EuHCl in P4/nmm, +0.5% uniaxial strain along [110] by PBEsol -> volume 17.4 Å³ per atom
orthorhombic lanthana (La2O3) in Pnma, no. 62, -0.5% biaxial strain in the (100) plane by r2SCAN -> volume 15.7 Å³ per atom; vs experiment: unstrained La2O3 (Ia-3): volume = 18.62 Å³/atom (diffraction)
tetragonal tantalum dioxide (TaO2) in I4_1/amd, no. 141 by r2SCAN -> formation energy -2.78 eV per atom
Co2Ni9As in P4/mmm, -2.4% biaxial strain in the (001) plane, other dimensions held by v2-sregTM -> density of states within about 0.4 eV of the Fermi level 1.034 states/eV per atom, spin polarisation near the Fermi level -59.34 %, largest spin moment on one atom 1.798 μB